DFT results

Formula & Symmetry & System & Method & Remark & Calculated band gap [eV] & measured \\
\hline
ReTiB$_2$ & Amm2 & - & GGA-PBEsol & - & 0.00 & - \\
Cu$_6$SnWSe$_4$S$_4$ & Imm2 & +2.4% (010) biaxial strain, out-of-plane dimension fixed & LDA & doubtful: the gap is so narrow that the bands may be crossed or inverted & 0.11 & - \\
In2AlGaB2N6 & P1 & - & HISS+SOC & - & 3.49 & - \\
AgGa$_4$AlSe$_8$ & P-42m & - & HISS+SOC & - & 1.94 & - \\
HfZr$_3$V$_4$Ge$_4$ & I4mm & - & HISS & - & 0.00 & - \\
RbHS (rubidium bisulfide) & Cmcm & -1% (001) biaxial strain & HSE06 & - & 4.19 & - \\
MgNiO2 & Pmmm & - & TASK & - & 2.12 & - \\
K$_2$MgCdP$_2$ & P-4m2 & - & r2SCANh & - & 1.91 & - \\
Sc$_2$ZnGeO$_6$ & R3 & - & HSE06 & - & 5.27 & - \\
Mg$_3$Zn$_3$HfO$_8$ & C2/m & - & HSE06 & - & 3.80 & - \\
ordered Sn$_{0.5}$Ge$_{0.5}$O & P4mm & - & HSE12 & - & 1.69 & - \\
Hg₆SeSTe₄ & C2, monoclinic & - & LDA & - & 0.84 & - \\
Cu$_3$PSe$_4$ (copper selenophosphate) & P-43m & +1% (001) biaxial strain & r²SCAN & - & 0.00 & unstrained Cu3PSe4 (Pmn21): band gap = 1.35 eV (optical band gap) \\
ordered Zr$_{0.5}$Hf$_{0.5}$N & P-6m2 & fixed ZrMoN$_2$ cell & GGA-PBEsol & - & 0.00 & - \\
ordered Mg$_{0.25}$Zn$_{0.75}$S & Pmm2 & - & HSE06 & - & 3.59 & Mg0.25Zn0.75S (alloy, P63mc): band gap = 3.95 eV (film, 300 K, optical transmission) \\
Ca2AgAu4Sb3 & P-4m2 & - & r²SCAN & - & 0.00 & - \\
BaLaAgS$_3$ & Cmcm & -3% uniaxial deformation along [001] & r²SCAN & - & 2.21 & - \\
TiNiAl & P6$_3$/mmc & - & HSE06 & - & 0.00 & - \\
TiCu$_2$Sn & I4/mmm & fixed TiPd$_2$Sn cell & HSE06 & - & 0.00 & - \\
AuPS2 & Pm & +2% biaxial strain in the (100) plane & optB86b-vdW & - & 0.45 & - \\
LiNaZnS$_2$ & C2/c & - & optPBE-vdW & - & 2.75 & LiNaZnS2 (alloy, P-3m1): band gap = 3.41 eV (UV-Vis transmission) \\
L12 Pt3Sn & Pm-3m & - & rVV10 & - & 0.00 & - \\
ZnMoN$_2$ & P6$_3$/mmc & - & HSE12 & - & 1.22 & - \\
MnPt3Ga2 & P-3m1 & - & OFR2 & not the ground state & 0.00 & - \\